Computed values

PBEsol run on Cs2NiF5 in P4/mmm, tetragonal finished: enthalpy of formation = -2.32 eV atom⁻¹
WC run on Ba2Ca2P2O in I4/mmm finished: lowest Γ-point phonon frequency excluding acoustic modes (imaginary reported as negative) = 74.16 cm-1
HSE06 run on Ga2NSb in Pmc2_1, orthorhombic, external pressure of 8 GPa finished: density of states N(E) averaged over approximately EF ± 0.2 eV = 0.122 states/eV per atom
HSE06 run on Ruddlesden-Popper Sr2TiO4 in I4/mmm finished: mean atomic volume = 13.6 Å3/atom [lab value: volume 13.58 Å³/atom (diffraction)]
PET-OMat-S (machine-learned potential) run on TiZnIn2 in P4/mmm (remark: without LO-TO splitting) finished: highest-frequency Γ mode without LO–TO splitting = 223 cm-1
r²SCAN run on Ga3AlNAs3 in Pmm2, orthorhombic, in the unit cell of Ga3AlNP3 finished: average nearest-neighbor distance = 2.231 Å, mean distance d_avg of the 4 nearest atoms from the As site = 2.343 Å
HISS run on Cu2CoCrO4 in C2/m, +2.4% biaxial strain in the (001) plane finished: magnetic moment = 0.00 μB per atom
PBEsol run on ordered PbSe0.5Te0.5 in C2/m, monoclinic finished: mean atomic volume = 30.8 Å3/atom
PET-OMat-S (machine-learned potential) run on SrCoF6 in R-3m, rhombohedral finished: bulk modulus K = 50 GPa
PBEsol run on TaSi4GeC4 in Cm, monoclinic finished: enthalpy of formation = 0.12 eV atom⁻¹
r2SCAN+D3(BJ) run on AtCl3 in Cmc2_1, orthorhombic, +5.4% shear, axes [100] and [001] finished: average nearest-neighbor distance = 2.535 Å, shortest At–X distance (X in the first shell) = 2.460 Å, longest At bond length in the first coordination shell = 2.769 Å
PBEsol run on YSi2 in P6/mmm finished: cell length a = 4.071 Å, unit-cell edge length c = 3.890 Å, mass density = 4.315 g/cm^3, average nearest-neighbor distance = 2.584 Å [lab value: a = 3.85, c = 4.14 Å (diffraction), density 4.265 g/cm³ (hexagonal, X-ray)]
SG4 run on hexagonal PtSn, under biaxial strain of -1.5% in the (0001) plane finished: mean atomic volume = 19.5 Å3/atom [lab value: unstrained PtSn (P63/mmc): volume 19.91 Å³/atom (diffraction)]
r2SCAN+D3(BJ) run on NbTe2 in P6_3/mmc, hexagonal (remark: without LO-TO splitting) finished: highest-frequency Γ mode without LO–TO splitting = 262 cm-1 [lab value: NbTe2 (monoclinic distorted 1T, C2/m): highest zone-centre phonon 254.1 cm⁻¹ (Raman spectroscopy)]
LDA run on ordered K0.5Li1.5O in Pn-3m, cubic finished: enthalpy of formation = -1.54 eV atom⁻¹
r2SCAN+D4 run on Ga4P3As in P3m1, +1% biaxial strain in the (11-20) plane finished: calculated Eg^dir = 1.353 eV
PBEsol run on SrCa2PbTeSe3 in Pm, monoclinic finished: G_VRH = 27.64 GPa, polycrystalline Young's modulus (Hill) = 69.37 GPa, largest normal-mode wavenumber at the simulation cell's Brillouin-zone center = 219.6 cm-1, SrCa2PbTe4–SrCa2PbSe4 mixing energy (P2/m endmembers as reference) = 22.01 meV atom⁻¹, ν_VRH = 0.255, polycrystalline longitudinal sound velocity = 3.966 km/s
HSE06 run on ordered Cs0.2Rb0.8Cl in Immm, orthorhombic finished: calculated VBM–CBM gap = 6.17 eV
MACE-MPA-0 (machine-learned potential) run on Bi12SnO20 in I23, -1.2% uniaxial strain along [111] finished: mean atomic volume = 16.9 Å3/atom
r²SCAN run on AlInSi2O7 in C2, monoclinic finished: lowest Γ-point phonon frequency excluding acoustic modes (imaginary reported as negative) = 58.75 cm-1, average high-frequency dielectric constant = 3.125, isotropically averaged refractive index n(λ → ∞) = 1.768
LDA run on RbCs4AuP2 in R-3m, rhombohedral finished: mean atomic volume = 33.5 Å3/atom
HSE06 run on Ag2As in P4/nmm (remark: doubtful: it includes the strain energy of another functional's geometry) finished: enthalpy of formation = 0.13 eV atom⁻¹
PBEsol run on Ti2Sn in P63/mmc, at 4 GPa (remark: doubtful: the average over energy may be far from the value at the Fermi level itself, and can even change the other way) finished: density of states N(E) averaged over approximately EF ± 0.2 eV = 0.567 states/eV per atom
PBEsol run on Ca3PtO4 in I4/mmm, tetragonal finished: bulk modulus K = 119 GPa